{"compound": "trigonal Sn3GeS2Se6", "space_group": "P3m1", "method": "rVV10", "formation energy [eV per atom]": -0.3}
{"compound": "cubic NiS", "space_group": "Fm-3m", "method": "BLYP", "density of states within about 0.4 eV of the Fermi level [states/eV per atom]": 0.817, "highest zone-centre vibration of the computed cell [cm⁻¹]": 265.5}
{"compound": "Mg4Se3Te", "space_group": "Cm", "system": "-1% uniaxial strain along [010]", "method": "HSE", "calculated smallest direct gap [eV]": 2.859}
{"compound": "monoclinic Mg4AsPN6", "space_group": "Cm", "method": "GGA-PBEsol", "hole mass (harmonic mean over directions) [m_e]": 1.341, "shear modulus (Hill average) [GPa]": 76.22, "Young's modulus (Hill average) [GPa]": 194.3, "highest zone-centre vibration of the computed cell [cm⁻¹]": 954.6, "energy of mixing from Mg2PN3 and Mg2AsN3 in the Cmc21 structure [meV/atom]": 5.906, "Poisson's ratio (Hill average)": 0.275}
{"compound": "tetragonal Ga4NP2As", "space_group": "I-42m", "system": "[110]–[001] shear strain: +1.8%", "method": "r²SCAN", "remark": "without LO-TO splitting", "highest zone-center phonon [cm⁻¹]": 547}
{"compound": "monoclinic SnMo2S5Se", "space_group": "Cm", "system": "-3% (001) biaxial strain", "method": "r2SCAN+rVV10", "mean in-plane stress, positive in tension [GPa]": -3.511}
{"compound": "trigonal CaLaAl2Si2", "space_group": "P-3m1", "method": "GGA-PBEsol", "resistivity times mean free path, ρλ (in the basal plane) [10⁻¹⁶ Ω m²]": 17.70, "resistivity times mean free path, ρλ (along c) [10⁻¹⁶ Ω m²]": 26.71, "Poisson's ratio (Hill average)": 0.208, "longitudinal speed of sound in a polycrystal [km/s]": 6.058, "transverse speed of sound in a polycrystal [km/s]": 3.680, "elastic Debye temperature [K]": 432.5}
{"compound": "orthorhombic FeGe2", "space_group": "Fmmm", "method": "GGA-PBEsol", "highest zone-centre vibration of the computed cell [cm⁻¹]": 318.8, "largest spin moment on one atom [μB]": 1.308, "density of states within about 0.4 eV of the Fermi level [states/eV per atom]": 0.489, "measured": "FeGe2 (tetragonal Al2Cu type, I4/mcm): ordered moment = 1.2 μB (for Fe)"}